First-principles data

- GeSiO4 in Cmmm, Al substituting for Si, 1 in 4: mBJ calculated widest gap near the Fermi level 4.664 eV, calculated gap between filled and empty levels 0.000 eV
- MoSe2 in P63/mmc, Ta substituting for Mo, under -2% of biaxial strain in the (0001) plane, 1 in 8: DFT (PBE) calculated widest gap near the Fermi level 0.707 eV, calculated gap between filled and empty levels 0.000 eV; vs experiment: undoped MoSe2 (2H, P63/mmc): band gap = 1.1 eV (bulk, indirect)
- orthorhombic KCNS, point defect O_N, 1 in every 8 substituted: r2SCAN+rVV10 calculated widest gap near the Fermi level 1.787 eV, calculated gap between filled and empty levels 1.787 eV
- Pb3Ti2SnO9 in P4mm, point defect H_i^{0}, 30-atom host supercell: hybrid DFT (HSE06) (remark: doubtful) calculated widest gap near the Fermi level 0.784 eV
- Ga3Al3As5Sb in P3m1, point defect P_As (site 3 of 5), 1 in every 15 substituted: PBEsol0 calculated widest gap near the Fermi level 1.094 eV, calculated gap between filled and empty levels 1.094 eV
- baddeleyite-type hafnium oxide, point defect Bi_Hf, 1 in every 8 substituted: HSE06@PBE calculated widest gap near the Fermi level 3.812 eV, calculated gap between filled and empty levels 0.795 eV, net spin moment of the cell 0.999 μB, largest spin moment on one atom 0.182 μB; vs experiment: undoped HfO2 (monoclinic, P21/c): band gap = 5.54 eV (single crystal, optical measurement quoted from earlier work)
- SnPtTeSSe2, point defect Se_Pt^{0} in a sheet, 36-atom host supercell: hybrid DFT (HSE06) calculated widest gap near the Fermi level 1.713 eV, calculated gap between filled and empty levels 1.713 eV
- Al3GaP4 in P-43m, point defect P_Ga^{0}, 32-atom host supercell: DFT (PBE) calculated widest gap near the Fermi level 0.661 eV, calculated gap between filled and empty levels 0.289 eV
- Ge3SSeTe in Cm, point defect Sb_Se, 1 in every 4 substituted: DFT-LDA calculated widest gap near the Fermi level 0.349 eV, calculated gap between filled and empty levels 0.000 eV
- GaAl2N3 in Cm, point defect Vac_N^{0} (site 6 of 6), 24-atom host supercell: PW91 calculated widest gap near the Fermi level 2.139 eV, calculated gap between filled and empty levels 0.000 eV; vs experiment: GaAl2N3 (alloy, P63mc): band gap = 4.87 eV (film, optical transmittance and reflectance)
- marcasite-type RuAs2 in Pnnm, Ir substituting for Ru, 1 in 8: PW91 calculated widest gap near the Fermi level 0.443 eV, calculated gap between filled and empty levels 0.000 eV; vs experiment: undoped RuAs2 (Pnnm): optical gap = 0.8 eV (300 K, direct, approximate)
- K2GeAs2 in Ibam, point defect Vac_As^{0}, 30-atom host supercell: DFT (PBE) (remark: doubtful) calculated widest gap near the Fermi level 0.430 eV
- GaAl3O6 in R3, point defect Vac_Ga^{0}, 40-atom host supercell: PBE+D3 calculated widest gap near the Fermi level 4.133 eV, calculated gap between filled and empty levels 0.000 eV; vs experiment: GaAl3O6 (alloy, R-3c): band gap = 7.88 eV (film, XPS energy-loss onset)
- NaGaSe2 in I4/mcm, point defect Vac_Se^{0}, 32-atom host supercell: HSE06@PBE calculated widest gap near the Fermi level 1.954 eV, calculated gap between filled and empty levels 1.954 eV
- SnGeSeTe in Pm: HSE06@PBE calculated widest gap near the Fermi level 0.850 eV, calculated gap between filled and empty levels 0.850 eV
- Ga5As4Sb in Cm, point defect Sb_As^{0} (site 2 of 4), 30-atom host supercell: HSE06@PBE calculated widest gap near the Fermi level 1.090 eV, calculated gap between filled and empty levels 1.090 eV